DFT results

| formula | space group | system | method | remark | result | measured |
|---|---|---|---|---|---|---|
| Mo<sub>2</sub>WS<sub>9</sub> | No. 164 | - | DFT (PBEsol) | - | volume 24.9 Å³ per atom | - |
| ScSr2BiO6 | Imm2 | - | DFT (PBE) | doubtful | mean electron effective mass 0.54 electron masses | - |
| Sr2ZrTiO6 | P4mm | at 6 GPa | r2SCAN meta-GGA | - | theoretical smallest direct gap 3.130 eV | - |
| Hf<sub>3</sub>Zr<sub>2</sub>S<sub>10</sub> | - | two-dimensional structure, +1.5% uniaxial strain along a shortest lattice vector, other dimensions held | r2SCAN meta-GGA | doubtful | mean electron effective mass 0.58 electron masses | - |
| NaNiGeO4 | P212121 | - | PBE+U | - | largest spin moment on one atom 2.120 μB | - |
| monoclinic GaAlO3 | C2/m | +1.8% shear strain between [001] and [010] | PET-MAD-S 1.6 (machine-learned potential) | - | energy relative to the unstrained cell 0.597 meV/atom; shear stress 1.051 GPa | - |
| Li<sub>2</sub>RhInO<sub>4</sub> | No. 164 | - | optB88-vdW | - | volume 12.8 Å³ per atom | - |
| wurtzite CuI | - | -0.8% uniaxial strain along [0001] | DFT (PBE) | - | volume 28.0 Å³ per atom | unstrained CuI (P63mc): volume = 28.51 Å³/atom (diffraction) |
| MnFeCo | No. 107 | -2% uniaxial strain along [100] | MEAM (force field) | - | volume 11.6 Å³ per atom | - |
| FePtPdNi | No. 25 | - | EAM (force field) | - | volume 13.0 Å³ per atom | - |
| spinel MgGa<sub>2</sub>O<sub>4</sub> | - | -3% biaxial strain in the (001) plane | DFT (PBE) | - | energy relative to the unstrained cell 12.39 meV/atom; mean in-plane stress, positive in tension -6.239 GPa | - |
| SSeI<sub>4</sub> | No. 65 | at 1 GPa | PBE0@PBE | - | theoretical smallest direct gap 2.094 eV | - |